DFT (PBE) predicts that rhombohedral Mg2CdZnO4 (magnesium cadmium zinc oxide) in R3m (1.5 GPa) has a volume per atom of 10.6 Å^3/atom.
r2SCAN meta-GGA gives Ru2PtNi in P3m1 a volume per atom of 13.4 Å^3/atom.
DFT (PBEsol) gives orthorhombic Fe1 P2 S4 in Pnma (3 GPa) (remark: doubtful) a volume per atom of 15.4 Å^3/atom.
r2SCAN meta-GGA predicts that theta-CuGa2 (+4.5% equibiaxial strain in (001)) has a volume per atom of 16.1 Å^3/atom. Experimentally, unstrained CuGa2 (P4/mmm) has a volume of 15.59 Å³/atom (diffraction).
r2SCAN meta-GGA gives monoclinic Sn5Ge11 (tin germanide) in Pm (+0.8% equibiaxial strain in (001)) a volume per atom of 26.9 Å^3/atom.
DFT-LDA gives PbTi2SnO6 in P4/mmm a volume per atom of 11.7 Å^3/atom.
PET-OMat-S (machine-learned potential) gives rhombohedral Ru3NiSi8 (ruthenium nickel silicide) in R-3m a volume per atom of 14.8 Å^3/atom.
PET-MAD-S 1.6 (machine-learned potential) predicts that PbMgCdSn2S5 in Amm2 has a volume per atom of 23.2 Å^3/atom.
DFT (PBEsol) predicts that orthorhombic intermetallic AgAuSn8 in C222 has a volume per atom of 24.9 Å^3/atom.
r2SCAN meta-GGA gives hexagonal ZnPbSi (zinc lead silicide) in P63/mmc a volume per atom of 21.5 Å^3/atom.
DFT (PBE) gives hexagonal Be2 Cl1 In1 N2 in P-6m2 a volume per atom of 11.4 Å^3/atom.
DFT (PBE) predicts that La2ScAlO6 in P4/mmm (at 5 GPa) has a volume per atom of 12.0 Å^3/atom.
PET-OMat-S (machine-learned potential) gives rhombohedral calcium titanium oxide in R3m a volume per atom of 12.0 Å^3/atom. As measured, CaTiO3 (Pnma) has a volume of 11.18 Å³/atom (298 K, diffraction).
DFT (PBEsol) gives hexagonal manganese(II) telluride in P63/mmc a volume per atom of 21.5 Å^3/atom. When MnTe (P63/mmc) is measured, the volume is 25.25 Å³/atom (diffraction).
PBE+D3(BJ) gives trigonal Mo2 S3 Te1 in P3m1 a volume per atom of 18.8 Å^3/atom.
DFT (PBEsol) predicts that trigonal intermetallic CoAuCu2Sn4 in P3m1 has a volume per atom of 18.7 Å^3/atom.
DFT (PBEsol) gives cubic intermetallic TiV4Mo in F-43m (uniaxially strained by -1.6% along [001]) a volume per atom of 14.0 Å^3/atom.
rev-vdW-DF2 gives monoclinic Pd2 S3 Se1 in Pc (-0.8% equibiaxial strain in (001)) a volume per atom of 19.3 Å^3/atom.
CHGNet 0.3.0 (machine-learned potential) predicts that CdHg2 in P6/mmm has a volume per atom of 25.2 Å^3/atom.
CHGNet 0.3.0 (machine-learned potential) gives cubic BaSnO3 in Pm-3m (+0.5% uniaxial strain along [111]) a volume per atom of 14.7 Å^3/atom. Experimentally, unstrained BaSnO3 (Pm-3m) has a volume of 13.87 Å³/atom (diffraction).
AM05 gives hexagonal carbon dioxide in P6222 a volume per atom of 8.2 Å^3/atom. Measurements on CO2 (Pa-3) find a volume of 14.82 Å³/atom (150 K, diffraction).
DFT (PBEsol) gives MoC in P63/mmc a volume per atom of 10.2 Å^3/atom.
optB88-vdW gives trigonal S2 Se1 Te1 Zr2 in P3m1 a volume per atom of 25.6 Å^3/atom.
DFT (PBE) predicts that trigonal C2 Mo1 Si1 in P3m1 (+1.5% equibiaxial strain in (0001)) has a volume per atom of 11.9 Å^3/atom.
DFT (PBEsol) predicts that cubic cesium tin tribromide in Pm-3m has a volume per atom of 38.6 Å^3/atom.
PET-OMat-S (machine-learned potential) gives tetragonal intermetallic TiTaRuAl in P4mm a volume per atom of 16.0 Å^3/atom.
DFT (PBE) predicts that hexagonal ScFeGe (scandium iron germanide) in P-62m (uniaxially strained by +1.6% along [0001]) has a volume per atom of 16.1 Å^3/atom.
PET-OMat-S (machine-learned potential) predicts that cubic SrSnO3 in Pm-3m has a volume per atom of 13.9 Å^3/atom. In the lab, SrSnO3 (Pnma) shows a volume of 13.07 Å³/atom (diffraction).
MACE-MPA-0+D3(BJ) (machine-learned potential) gives HfNiGe in F-43m a volume per atom of 16.3 Å^3/atom.
DFT-LDA gives rhombohedral intermetallic Y3Pd4 in R-3 (2 GPa) a volume per atom of 19.0 Å^3/atom.
AM05 gives In2Ag3Sn2 in C2/m a volume per atom of 21.5 Å^3/atom.
DFT (PBEsol) predicts that monoclinic intermetallic Ni3In2Bi2 in C2/m (+1.2% equibiaxial strain in (010)) has a volume per atom of 19.2 Å^3/atom.